First-principles data

According to DFT (r2SCAN), KSeO2Cl (P2_1/m, No. 11) has a volume of 22.4 Å³ per atom.

According to DFT (r2SCAN), Sn3Y4Si (Amm2, No. 38) has a volume of 26.1 Å³ per atom.

At the DFT (r2SCAN) level, K2TeI2Cl4 (I4/m, No. 87) shows a volume of 35.0 Å³ per atom.

According to r2SCAN+rVV10, Cs2GeP2 (Ibam, No. 72) has a volume of 33.6 Å³ per atom.

According to DFT (r2SCAN), Ra2TiSnO6 (Fm-3m) has a volume of 13.9 Å³ per atom.

At the r2SCAN+rVV10 level, RuSrN (P4_2/mmc, No. 131) shows a volume of 18.2 Å³ per atom.

According to DFT (r2SCAN), RuSc2LiC4 (Immm, No. 71) has a volume of 11.2 Å³ per atom.

According to DFT (r2SCAN), GaScO3 (R3m, No. 160) has a volume of 11.0 Å³ per atom.

According to r2SCAN+rVV10, RbSn3As3 (Pnma) has a volume of 29.9 Å³ per atom.

At the DFT (r2SCAN) level, CuSmGe (P6_3/mmc, No. 194) shows a volume of 20.1 Å³ per atom.

At the DFT (r2SCAN) level, WBi2O6 (Aea2, No. 41) shows a volume of 13.9 Å³ per atom. In the lab, WBi2O6 (Pca21) shows a volume of 13.55 Å³/atom (diffraction).

At the vdW-DF3-opt2 level, Sc2CCl2 (R-3m) shows a volume of 17.8 Å³ per atom.

At the DFT (r2SCAN) level, TaHgPbBi (P4/nmm) shows a volume of 28.3 Å³ per atom.

At the r2SCAN+rVV10 level, PdK2As (Cmcm, No. 63) shows a volume of 27.1 Å³ per atom.

According to DFT (r2SCAN), LuCo(BO3)2 (R-3) has a volume of 9.4 Å³ per atom.

At the r2SCAN+rVV10 level, SrBaSb3 (Imm2, No. 44) shows a volume of 34.1 Å³ per atom.